How well do first-principles methods describe Nb2CS MAX phase (P63/mmc)?

Superconducting temperature. Measurements give 5 K (MAX phase). Calculations give 5 K with isotropic Eliashberg theory in PBEsol, 11 K with r2SCAN, 13 K with r2SCAN, by Allen and Dynes formula, 12 K with r2SCAN, by McMillan's formula and 5.2 K with anisotropic Eliashberg theory in PBEsol.

Band gap. In the lab it is 0 eV (a metal, no gap). Calculations give 0.00 eV with r2SCAN, 0.00 eV with PBEsol, 0.00 eV with rSCAN, 0.00 eV with WC, 0.00 eV with optB86b-vdW, 0.00 eV with AM05, 0.00 eV with r2SCAN+rVV10, 0.00 eV with LAK, 0.00 eV with PBE+rVV10L, 0.00 eV with rVV10, 0.00 eV with MS2, 0.00 eV with LDA, 0.00 eV with PBE and 0.00 eV with LDA (VWN).

Lattice constant a. Measurements give 3.297 Å (300 K, powder XRD). Calculations give 3.266 Å with PBEsol and 3.323 Å with r2SCAN.

Lattice constant c. In the lab it is 11.49 Å (powder XRD), 11.547 Å (300 K, powder XRD) and 11.569 Å (293 K, powder XRD). Calculations give 11.56 Å with PBEsol and 11.54 Å with r2SCAN.